Formula; Space group; Theory; Result; lab value
monoclinic ordered In0.6Al0.4Sb; C2; TPSS; calculated band gap 0.52 eV; -
C15 Zn2Zr; Fd-3m; r²SCAN; volume 16.5 Å³/atom; volume 16.86 Å³/atom (diffraction)
trigonal AlAsGaN; P3m1; r²SCAN; density of states within about 0.4 eV of the Fermi level 0.087 states/eV per atom; -
tetragonal BaO2Pd; P4/mmm; AM05; calculated band gap 0.00 eV; -